crystal	space group	system	functional	remark	result	measured
ordered Ge1.5Si1.5N4	Cc, no. 9	at 20 GPa	r²SCAN+D3(BJ)	-	conduction-band effective mass 0.46 m_0	-
Fe5CoNi2B8	Pm	+1% uniaxial strain along [100]	PBEsol	-	magnetic moment per atom 0.24 μB/atom	-
NbLuO4	Cmmm, no. 65	-	r2SCAN	-	mass per unit volume 7.156 g/cm³; mean nearest-neighbor separation 2.016 Å; a-axis length 6.844 Å; b-axis length 7.025 Å; unit cell dimension c 3.204 Å; mean distance between the lutetium site and the 6 closest atoms 2.201 Å	-
ordered GaP0.25As0.75	Pc, no. 7	(010) biaxial strain, ε = +1%	PBE0	-	calculated bandgap energy 2.23 eV	GaP0.25As0.75 (alloy, F-43m): band gap 1.72 eV (film, photoluminescence)
Si11C	Pm, no. 6	(001) biaxial strain, ε = +1%	Tersoff (force field)	-	mean atomic volume 18.2 Å³ per atom	-
MoWSeTe2S	P3m1, no. 156	-	PBEsol	-	harmonic average of the effective mass of holes over crystal directions 0.953 m_0	-
La2Al3Pb	Pmm2	-	LDA	-	DOS within ~0.2 eV of E_F 0.429 states/eV per atom	-
Ni3CoGeSi3	Pm, no. 6	(010) biaxial strain, ε = +3%	r2SCAN	-	maximum distance from Ge to its first-shell neighbors 2.643 Å; (010) out-of-plane strain -4.880 %	-
Co7Fe	Cmm2, no. 35	uniaxial strain ∥ [010]: -1%	PBE	-	a-axis length 5.000 Å; b-axis length 8.049 Å; unit cell dimension c 4.323 Å; mass per unit volume 8.941 g/cm³; mean nearest-neighbor separation 2.459 Å; shortest Co–neighbor distance in the first coordination shell 2.449 Å	-
InGa3Se3S	P3m1	+2% biaxial strain in the (0001) plane, other dimensions held	PBE+D3(BJ)	-	conduction-band effective mass 0.11 m_0	-
CrB-type VB	-	-	r2SCAN	-	mass per unit volume 5.703 g/cm³; mean nearest-neighbor separation 2.007 Å; a-axis length 3.033 Å; b-axis length 8.012 Å; unit cell dimension c 2.960 Å; mean distance between the vanadium site and the 7 closest atoms 2.251 Å	density 5.6 g/cm³ (specific gravity), a = 3.1, b = 8.17, c = 2.98 Å (diffraction, on the paper's own axes)
WP	P63/mmc, no. 194	-	PBEsol	-	bulk modulus K 258 GPa	-
Zr5Hf2N7	C2/m, no. 12	ordering with C2/m symmetry, 48% of pairs unlike	r2SCAN	-	enthalpy of formation -2.00 eV atom⁻¹	-
Mg2GeSiO6	Cc	+1.5% shear strain between [100] and [010]	PBEsol	-	harmonic average of the effective mass of holes over crystal directions 3.706 m_0; strain energy 0.453 meV atom⁻¹; σ_shear 0.843 GPa	-
YAl3B4N8	Pmm2	-	PBE+D3(BJ)	-	mass per unit volume 3.200 g/cm³; mean nearest-neighbor separation 1.600 Å; a-axis length 2.783 Å; b-axis length 5.229 Å; unit cell dimension c 11.59 Å; mean distance between the yttrium site and the 3 closest atoms 2.110 Å	-
VTiHfN3	C2, no. 5	-	RPBE	-	magnetic moment per atom 0.22 μB/atom	-
LiLa2RuO6	P21/c	+1.5% biaxial strain in the (100) plane	HSE06@PBE	not the ground state	magnetic moment per atom 0.30 μB/atom	-
GePb4C	Cm, no. 8	-	PET-MAD-S 1.6 (machine-learned potential)	-	enthalpy of formation 0.58 eV atom⁻¹	-
1T-SnSe2	-	-	r²SCAN+SOC	-	calculated bandgap energy 0.61 eV	band gap 1.02 eV
SnO2	P3221, no. 154	-	PBE	-	calculated bandgap energy 1.60 eV	SnO2 (tetragonal, P42/mnm): band gap 3.6 eV
Al2GaInO6	R3, no. 146	-	PBE	doubtful	harmonic average of the effective mass of holes over crystal directions 2.005 m_0	-
Al2GaIn3N6	P3m1, no. 156	(11-20) biaxial strain, ε = +1.2%	PBEsol	-	(11-20) out-of-plane strain -0.890 %	-
ZrN	Fm-3m	on the lattice of TiN	rSCAN	-	DOS within ~0.2 eV of E_F 0.252 states/eV per atom; ⟨v_F⟩ 12.52 10⁵ m/s	-
ordered Ge0.5Sn0.5O	Imma, no. 74	-	SCAN	-	conduction-band effective mass 0.36 m_0	-